{"compound": "2H-tin disulfide", "system": "at 4.5 GPa", "method": "PBE+D3(BJ)", "a-axis length [Å]": 3.618, "cell length c [Å]": 5.379, "density ρ [g/cm^3]": 4.977, "mean nearest-neighbour distance [Å]": 2.557, "shortest Sn–X distance (X in the first shell) [Å]": 2.557, "d_max from Sn to its first coordination shell [Å]": 2.557, "experiment": "SnS2 (CdI2 type, P-3m1) at ambient pressure: a = 3.646, c = 5.88 Å; SnS2 (hexagonal, P-3m1) at ambient pressure: density = 4.5 g/cm³"}
{"compound": "NaHF2", "space_group": "R-3m", "method": "DFT-r2SCAN", "remark": "doubtful", "a-axis length [Å]": 3.397, "experiment": "a = 3.474, c = 13.75 Å (diffraction)"}
{"compound": "InGaN2", "space_group": "R-3m", "system": "-1% biaxial strain in the (0001) plane", "method": "DFT-PBEsol", "a-axis length [Å]": 3.107, "cell length c [Å]": 15.53, "density ρ [g/cm^3]": 8.155, "mean nearest-neighbour distance [Å]": 2.177, "shortest Ga–X distance (X in the first shell) [Å]": 2.140, "d_max from Ga to its first coordination shell [Å]": 2.140}
{"compound": "half-Heusler NiScSb", "space_group": "F-43m", "system": "at 7.5 GPa", "method": "DFT-PBEsol", "a-axis length [Å]": 5.921, "density ρ [g/cm^3]": 7.211, "mean nearest-neighbour distance [Å]": 2.564, "shortest Ni–X distance (X in the first shell) [Å]": 2.564, "d_max from Ni to its first coordination shell [Å]": 2.564, "volume change [%]": -5.582, "experiment": "NiScSb (F-43m) at ambient pressure: a = 6.07 Å (X-ray diffraction)"}
{"compound": "delafossite copper indium oxide", "system": "at 3 GPa", "method": "DFT-PBEsol", "a-axis length [Å]": 3.276, "cell length c [Å]": 17.28, "density ρ [g/cm^3]": 6.527, "mean nearest-neighbour distance [Å]": 1.904, "shortest Cu–X distance (X in the first shell) [Å]": 1.816, "d_max from Cu to its first coordination shell [Å]": 1.816, "experiment": "CuInO2 (delafossite, R-3m) at ambient pressure: a = 3.292, c = 17.388 Å"}
{"compound": "SnGaSrH", "space_group": "P3m1", "method": "DFT-r2SCAN", "a-axis length [Å]": 4.449, "cell length c [Å]": 5.164, "density ρ [g/cm^3]": 5.198, "mean nearest-neighbour distance [Å]": 2.176, "shortest Sr–X distance (X in the first shell) [Å]": 2.594, "d_max from Sr to its first coordination shell [Å]": 2.594, "experiment": "a = 4.483, c = 5.191 Å (diffraction)"}
{"compound": "AlB2-type NbB2", "space_group": "P6/mmm", "method": "DFT-PBEsol", "a-axis length [Å]": 3.094, "cell length c [Å]": 3.292, "density ρ [g/cm^3]": 6.967, "mean nearest-neighbour distance [Å]": 2.001, "experiment": "a = 3.089, c = 3.3 Å (ε, AlB2 type), density = 6.97 g/cm³ (hexagonal)"}
{"compound": "SnTi2", "space_group": "P6_3/mmc", "method": "DFT-PBEsol", "a-axis length [Å]": 4.693, "cell length c [Å]": 5.568, "density ρ [g/cm^3]": 6.707, "mean nearest-neighbour distance [Å]": 2.734, "experiment": "a = 4.65 Å (hP6)"}
{"compound": "rutile ruthenium dioxide", "system": "+2.25% uniaxial strain along [110]", "method": "DFT-PBEsol", "a-axis length [Å]": 4.520, "cell length c [Å]": 3.064, "density ρ [g/cm^3]": 7.061, "mean nearest-neighbour distance [Å]": 1.949, "shortest Ru–X distance (X in the first shell) [Å]": 1.931, "d_max from Ru to its first coordination shell [Å]": 1.985, "experiment": "unstrained RuO2 (tetragonal, P42/mnm): a = 4.51, c = 3.11 Å, density = 6970 kg/m³ (298 K)"}
{"compound": "BaS3", "space_group": "P-421m", "method": "DFT-PBEsol", "a-axis length [Å]": 6.806, "cell length c [Å]": 4.109, "density ρ [g/cm^3]": 4.074, "mean nearest-neighbour distance [Å]": 2.358, "shortest Ba–X distance (X in the first shell) [Å]": 3.188, "d_max from Ba to its first coordination shell [Å]": 3.509, "experiment": "a = 6.871, c = 4.168 Å (single crystal, X-ray diffraction), density = 3.94 g/cm³ (single crystal, X-ray density, X-ray diffraction)"}
{"compound": "NbFeSb", "space_group": "F-43m", "method": "DFT-PBEsol", "a-axis length [Å]": 5.889, "density ρ [g/cm^3]": 8.799, "mean nearest-neighbour distance [Å]": 2.550, "experiment": "a = 5.95 Å (half-Heusler)"}
{"compound": "A15 Ta3Sb", "method": "DFT-PBEsol", "a-axis length [Å]": 5.242, "density ρ [g/cm^3]": 15.32, "mean nearest-neighbour distance [Å]": 2.698, "experiment": "a = 5.259 Å (A15)"}